LDA run on YAu2SnAl (space group P4/nmm), on the lattice of YAu2GaAl (remark: doubtful) finished: near-Fermi-level density of states (DOS, window half-width ≈ 0.2 eV) = 0.284 states/eV per atom
v2-sregTM run on CoNiPt (space group #156) finished: magnetic moment = 0.94 μB per atom
PBEsol run on Mg2Ge2P3As (space group Pm), P1 order with 58% unlike pairs finished: cell volume per atom = 22.8 Å³ per atom
EAM (force field) run on Cu₃Pb (space group #166) (remark: without LO-TO splitting) finished: highest Γ-point phonon frequency = 283 cm-1
PBEsol run on BGa₃InP₅ (space group #160), -2.25% biaxial strain in (11-20), no Poisson relaxation finished: elastic strain energy = 14.33 meV/atom, mean in-plane stress σ∥ (positive = tensile) = -5.460 GPa
PET-OMat-S (machine-learned potential) run on Ag₂CdS₂Se₂Si (space group #5) finished: lowest optical-branch frequency at the BZ center (negative for an imaginary mode) = 34.31 cm-1
HSE06 run on AsGa₃In₃NP₄ (space group #1), ε_biax = +0.75% in the (010) plane finished: cell volume per atom = 21.6 Å³ per atom
r2SCAN run on NaS₂Sb (space group #15) (remark: doubtful: it includes the strain energy of another functional's geometry) finished: formation energy per atom = -0.82 eV per atom
vdW-DF-C09 run on KLi₃S₂ (space group #166) finished: harmonic mean of the directional hole effective masses = 1.149 m_0, shear modulus (VRH average) = 16.45 GPa, VRH Young's modulus = 42.42 GPa, C11 = 64.05 GPa, C12 = 33.92 GPa
LDA run on C18H14N2O2S2 (space group P21/c) finished: computed energy band gap = 1.97 eV [expt.: optical gap = 2.46 eV (diffuse reflectance)]
HSE06 run on Se₂Sr₂Te (space group #139) finished: mass per unit volume = 4.920 g cm⁻³, average nearest-neighbor distance = 2.942 Å, a-axis length = 4.328 Å, mean distance d_avg of the 5 nearest atoms from the Sr site = 3.132 Å
r2SCAN run on GeIn₂O₆Pt (space group #146), ε_[0001] = +3.6%, uniaxial finished: mean transverse normal strain = -1.090 %
HSE06 run on antiperovskite Ba₃OSn, ε_biax = -1.5% in the (001) plane finished: computed minimum direct energy gap = 0.182 eV
PBEsol run on Hf₂Mn₂N (space group #65) (remark: without LO-TO splitting) finished: highest Γ-point phonon frequency = 664 cm-1
r2SCAN run on Nb3Co2Al3 (space group P-62m) finished: near-Fermi-level density of states (DOS, window half-width ≈ 0.2 eV) = 0.354 states/eV per atom, electron spin polarization in an energy window around EF = -5.31 %, shear modulus (VRH average) = 89.86 GPa, VRH Young's modulus = 227.8 GPa, C11 = 276.0 GPa, C12 = 103.6 GPa
r2SCAN run on C₆FeMnN₆Rb₂ (space group #225), ε_[111] = +0.5%, uniaxial finished: magnetic moment = 0.06 μB per atom